Computed values

In the lab, unstrained Fe0.5Ni0.5 (alloy, Fm-3m) shows a saturation moment per atom of 1.56 μB (single crystal, 300 K, disordered, volume magnetization). Calculations on tetrataenite (NiFe) ((001)-plane biaxial strain: -4.5%) with GGA-PBE yield a magnetic moment per atom of 1.46 Bohr magnetons per atom. With BLYP, we obtain for BaSrZr2O6 in No. 44 a mean atomic volume of 15.1 Å3/atom. With GGA-PBE, we obtain for a freestanding sheet of Cd2BiI a mean nearest-neighbour distance of 2.934 Å, a vertical height h between the lowest and highest atoms of 4.230 Å, an a-axis lattice constant of 4.934 Å and a mean bond length between the Bi site and its 4 nearest neighbours of 2.865 Å. With r2SCAN+D3(BJ), we obtain for γ-Si3N4 ((110) biaxial strain, ε_∥ = +1.6%, ε_⊥ = 0) (remark: doubtful) a hole effective mass (harmonic mean over directions) of 0.744 m0. With GGA-PBEsol, we obtain for Ti2TaVC4 in C2/m (-3% biaxial strain in the (001) plane) a N(E) within ~0.2 eV of E_F of 0.348 states/eV per atom and an average of the two in-plane principal stresses (tension taken as positive) of -22.52 GPa. Calculations on α-Ta2C in No. 164 (external pressure of 10 GPa) with DFT-LDA yield a N(E) within ~0.2 eV of E_F of 0.238 states/eV per atom. With MS2, we obtain for Hf3ZrO8 in P-42m (remark: doubtful) a hole effective mass (harmonic mean over directions) of 1.215 m0. Calculations on ZrWGe in Ima2 with GGA-PBEsol yield a N(E) within ~0.2 eV of E_F of 0.539 states/eV per atom. Calculations on V3Co in Pm-3n (+1.6% biaxial strain in the (001) plane) with GGA-PBEsol yield an average of the two in-plane principal stresses (tension taken as positive) of 7.325 GPa. When TiAu (Pmma) is measured, a = 4.622, b = 2.914, c = 4.897 Å (orthorhombic Pmma, 5 K, neutron powder diffraction, on the paper's own axes). With GGA-PBE, we obtain for B19 TiAu an a-axis lattice constant of 4.630 Å, a unit cell dimension b of 2.988 Å, a c lattice constant of 4.943 Å, a density ρ of 11.89 g/cm3 and a mean nearest-neighbour distance of 2.834 Å. With GGA-PBEsol, we obtain for Li2SnCSiO7 in No. 11 an average electron effective mass of 0.61 m0. Calculations on ZrTiN2 in P-3m1 with MS2 yield a N(E) within ~0.2 eV of E_F of 0.378 states/eV per atom and an avg. Fermi velocity v_F of 3.881 10⁵ m/s. Calculations on a freestanding sheet of Cr2IBr5 (ε_biax = +1% in plane) with r2SCAN+rVV10 yield a magnetic moment per atom of 0.75 Bohr magnetons per atom. With PBE+D3(BJ), we obtain for VPtS2Se2 in No. 12 (uniaxial ε_[001] = +3%, ε_⊥ = 0) a computed E_gap of 0.00 eV. Calculations on a freestanding sheet of SnMgO2 (ε_biax = +1% in plane) with PET-MAD-S 1.6 (machine-learned potential) yield a strain energy of 0.972 meV atom⁻¹ and an average in-plane stress (tensile positive) of 1.117 N/m. With PBE0@PBE, we obtain for BaCaHfZrO6 in No. 82 ((100)-plane biaxial strain: +1%) a computed E_gap of 6.32 eV. With GLLB-SC, we obtain for Ge4SSe2Te in No. 6 (remark: doubtful: the k-points may have missed a band edge, or a crossing of bands) an average electron effective mass of 0.29 m0. Calculations on Ge5Si in No. 44 ((001) biaxial strain, ε_∥ = +1.5%, ε_⊥ = 0) with GGA-PBEsol (remark: doubtful: the gap is so narrow that the bands may be crossed or inverted) yield a computed E_gap of 0.13 eV. With GGA-PBE, we obtain for HfSiC2 in P3m1 (remark: without LO-TO splitting) an ω_max(Γ) of 803 cm-1. With GGA-PBEsol, we obtain for a freestanding sheet of GeBrI (ε_biax = +0.5% in plane) a mean nearest-neighbour distance of 2.864 Å, a vertical height h between the lowest and highest atoms of 3.296 Å, a minimum distance from I to its nearest neighbors of 2.970 Å and a distance from I to its farthest first-shell neighbor of 2.970 Å. Measurements on CdSe (hexagonal, class 6mm, P63mc) find a density of 5.68 g/cm³. Calculations on CdSe in P63mc with GGA-PBE yield a density ρ of 5.341 g/cm3, a mean nearest-neighbour distance of 2.683 Å, an a-axis lattice constant of 4.384 Å, a c lattice constant of 35.74 Å and a mean bond length between the Cd site and its 4 nearest neighbours of 2.683 Å. Calculations on Pt2Ru2GeSi in No. 160 with GGA-PBEsol yield a N(E) within ~0.4 eV of E_F of 0.746 states/eV per atom. Experiment gives LaScO3 (Pnma) a band gap of 6.0 eV (onset of optical conductivity). Calculations on cubic perovskite LaScO3 in No. 221 with HSE yield a computed E_gap of 4.04 eV. With PBE0@PBE, we obtain for Pb2ZrSnO6 in P4mm (-2.25% biaxial strain in the (100) plane) a computed minimum direct band gap of 4.241 eV.